monoclinic sodium manganese dioxide (NaMnO$_{2}$) (P2/c) (+0.75% uniaxial strain along [001]) was studied in r²SCAN, where its largest spin moment on one atom equals 3.620 μB. Measurements on unstrained NaMnO2 (C2/m) find an ordered moment of 2.92 μB (for Mn, neutron powder diffraction).
Within GGA-PBEsol, orthorhombic CrNiSi (Pnma) (spins 90° spiral) is found to have a largest spin moment on one atom of 1.226 μB and an energy relative to the parallel start of 50.68 meV per Cr atom.
Within HSE, tetragonal La$_{3}$V$_{2}$O$_{7}$ (I4/mmm) (remark: not the ground state; doubtful: differences from other cells or methods may come from unequal k-meshes, smearings or other settings) is found to have a largest spin moment on one atom of 1.805 μB.
monoclinic Na$_{2}$FeGeS$_{4}$ (C2) (spins 120° spiral) was studied in LDA+U, where its largest spin moment on one atom equals 3.304 μB and its energy relative to the parallel start equals -2.174 meV per Fe atom.
Within r²SCAN+rVV10, monoclinic Fe$_{7}$Pb$_{7}$F$_{34}$ (C2/m) (remark: not the ground state) is found to have a largest spin moment on one atom of 4.116 μB.
Within GGA-PBEsol, cubic CuCr$_{4}$AlSe$_{8}$ (F$\bar{4}$3m) (+1% uniaxial strain along [110]) is found to have a largest spin moment on one atom of 2.758 μB, an energy relative to the unstrained cell of 0.486 meV/atom and a uniaxial stress, positive in tension of 0.911 GPa.
orthorhombic HfZr$_{2}$VS$_{8}$ (C222) was studied in MS1, where its largest spin moment on one atom equals 1.168 μB.
Within HSE, hexagonal plutonium trifluoride (PuF$_{3}$) (P6$_{3}$/mmc) is found to have a largest spin moment on one atom of 4.455 μB.
Within HSE, HfTi2VO8 (C222) (-0.8% biaxial strain in the (100) plane) is found to have a largest spin moment on one atom of 0.950 μB.
Within HSE, double perovskite LiLa$_{2}$RuO$_{6}$ (+2% uniaxial strain along [100]) is found to have a largest spin moment on one atom of 2.131 μB. In experiments on unstrained LiLa2RuO6 (P21/c), the ordered moment is 2.2 μB (for Ru, give or take 0.2, by neutron diffraction).
Within HSE, hexagonal BaMoSe$_{3}$ (P6$_{3}$/mmc) (at 1 GPa) is found to have a largest spin moment on one atom of 1.519 μB.
Within HSE, orthorhombic Mn$_{2}$SeTe (Pmmn) (+3% biaxial strain in the (001) plane) (remark: not the ground state) is found to have a largest spin moment on one atom of 4.579 μB.
Au3Ag4Co2In3 (P3m1) was studied in r²SCAN, where its largest spin moment on one atom equals 1.927 μB.
Within WC, layered LiCrO2 (R-3m) (remark: not the ground state) is found to have a largest spin moment on one atom of 2.599 μB. As measured, it has an ordered moment of 2.68 μB (for Cr, give or take 0.13).
Within PBEsol+SOC, trigonal Nd$_{2}$CN$_{2}$O$_{2}$ (P$\bar{3}$m1) is found to have a largest spin moment on one atom of 2.792 μB and a largest orbital moment on one atom, in size of 1.807 μB.
triclinic C$_{32}$H$_{22}$CuN$_{8}$O$_{4}$S$_{4}$ (P1) (at 2 GPa) was studied in LDA+U, where its largest spin moment on one atom equals 0.300 μB.
rhombohedral GdKSe$_{2}$ (R$\bar{3}$m) (on the lattice of GdTlSe2) was studied in HSE, where its largest spin moment on one atom equals 6.873 μB.
Ti2MnPd2CoAl2 (P-4m2) was studied in HISS (remark: doubtful), where its largest spin moment on one atom equals 1.843 μB.
Within r²SCAN, rhombohedral TiVO$_{3}$ (R3c) (remark: not the ground state) is found to have a largest spin moment on one atom of 2.294 μB.
Within r²SCAN, trigonal TlNiAlF$_{6}$ (P312) (+3.6% biaxial strain in the (0001) plane) is found to have a largest spin moment on one atom of 1.769 μB, an energy relative to the unstrained cell of 12.61 meV/atom and a mean in-plane stress, positive in tension of 3.896 GPa.
rhodochrosite (manganese carbonate) (-2% uniaxial strain along [0001]) was studied in GGA-PBEsol, where its largest spin moment on one atom equals 4.446 μB, its energy relative to the unstrained cell equals 1.303 meV/atom and its uniaxial stress, positive in tension equals -1.773 GPa. In the lab, unstrained MnCO3 (calcite, R-3c) shows an ordered moment of 5 μB (for Mn).
Rb2ReCl6 (Fm-3m) was studied in GGA-PBEsol, where its largest spin moment on one atom equals 2.292 μB and its median energy of the optical transitions equals 8.188 eV.
tetragonal copper nitroprusside (FeCuC$_{5}$N$_{6}$O) (+0.8% biaxial strain in the (110) plane) was studied in WC, where its largest spin moment on one atom equals 0.620 μB.
rhombohedral NiCo$_{2}$HfO$_{6}$ (R3) (+1.6% biaxial strain in the (0001) plane) was studied in HSE, where its largest spin moment on one atom equals 1.724 μB.
Within r²SCAN+D3(BJ), tetragonal MgAg$_{2}$MoSe$_{4}$ (I$\bar{4}$) (remark: not the ground state) is found to have a largest spin moment on one atom of 1.442 μB.
orthorhombic BaCr$_{2}$O$_{5}$ (Pmmn) was studied in LDA, where its largest spin moment on one atom equals 1.712 μB.
Within N12, triclinic Ca$_{2}$AlCrF$_{10}$ (P$\bar{1}$) (at 3 GPa) is found to have a largest spin moment on one atom of 2.748 μB.
Within optPBE-vdW, Ru2Ir9Co (P4/mmm) (-0.5% biaxial strain in the (100) plane) (remark: doubtful) is found to have a largest spin moment on one atom of 0.443 μB.
monoclinic H$_{4}$MnO$_{2}$F$_{2}$ (C2/m) was studied in LDA+U, where its largest spin moment on one atom equals 4.654 μB.
tetragonal CsCuF$_{3}$ (P4/mbm) was studied in HSE, where its largest spin moment on one atom equals 0.824 μB.
trigonal cobalt metaphosphate (CoP$_{2}$O$_{6}$) (P$\bar{3}$1m) was studied in HSE (remark: not the ground state), where its largest spin moment on one atom equals 2.767 μB.
Within r²SCAN, tetragonal FeGaO$_{4}$ (I4$_{1}$md) (+1.6% biaxial strain in the (001) plane, other dimensions held) is found to have a largest spin moment on one atom of 2.328 μB, a mean in-plane stress, positive in tension of 6.601 GPa and a density of states within about 0.4 eV of the Fermi level of 0.169 states/eV per atom.